Calculated properties

Within PBE, CoOSZn (space group P3m1, no. 156) (+2.4% biaxial strain in the (0001) plane, other dimensions held) is found to have a net moment of 0.75 μB per atom.

C₄MoTa₂W (space group Amm2, no. 38) (+1.5% biaxial strain in the (010) plane) was studied in PET-OMat-S (machine-learned potential), where its energy relative to the unstrained cell equals 9.473 meV/atom and its mean in-plane stress, positive in tension equals 9.118 GPa.

Within PBEsol, ScGaAl2O6 (space group R3) (+0.5% uniaxial strain along [0001]) is found to have an energy relative to the unstrained cell of 0.161 meV/atom and a uniaxial stress, positive in tension of 1.390 GPa.

BAs (space group P63/mmc) was studied in LDA, where its volume equals 17.5 Å³ per atom. Experiment gives BAs (F-43m) a volume of 13.63 Å³/atom (diffraction).

Within LDA, La3AlO6 (space group R32) (remark: doubtful: it includes the strain energy of another functional's geometry) is found to have an energy of formation of -3.46 eV per atom.

potarite (HgPd) was studied in r2SCAN, where its density of states within about 0.2 eV of the Fermi level equals 0.254 states/eV per atom and its mean Fermi velocity equals 10.01 10⁵ m/s.

Within MACE-MPA-0 (machine-learned potential), AlGaIn₂O₄ (space group P-6m2, no. 187) is found to have a volume of 13.0 Å³ per atom.

MoP (space group P6₃/mmc, no. 194) (+3% uniaxial strain along [1-100]) was studied in PET-OMAD-S (machine-learned potential), where its energy relative to the unstrained cell equals 7.674 meV/atom and its uniaxial stress, positive in tension equals 5.773 GPa.

Within PBE, O₅SiW (space group Pmma, no. 51) (remark: doubtful: it includes the strain energy of another functional's geometry) is found to have an energy of formation of -2.08 eV per atom.

Cu was studied in PBE, where its volume equals 12.0 Å³ per atom. In experiments on it, the volume is 11.81 Å³/atom (diffraction).

Within PBE+U, Au₆B₂Gd₃Pt (space group R-3m, no. 166) is found to have a lattice constant a of 5.815 Å and a lattice constant c of 22.86 Å.

Within MACE-MPA-0 (machine-learned potential), Ge₅Si₉ (space group R3m, no. 160) is found to have a bulk modulus of 81 GPa.

Within r2SCAN, O₆Pb₂TiZr (space group Fm-3m, no. 225) is found to have a theoretical band gap of 2.77 eV.

wurtzite AsGa (space group P6₃mc, no. 186) (+3.6% uniaxial strain along [11-20]) was studied in GFN1-xTB (tight binding) (remark: without LO-TO splitting), where its top optical phonon equals 213 cm⁻¹. As measured, AsGa (P63mc) has a highest zone-centre phonon of 267 cm⁻¹ (nanostructure, Raman scattering at room temperature).

AlB₃N₃Sb (space group Imm2, no. 44) was studied in HSE06@PBE, where its theoretical band gap equals 1.28 eV.

Within r2SCAN, As₂Ga₃Sb (space group P3m1, no. 156) is found to have a volume of 24.8 Å³ per atom.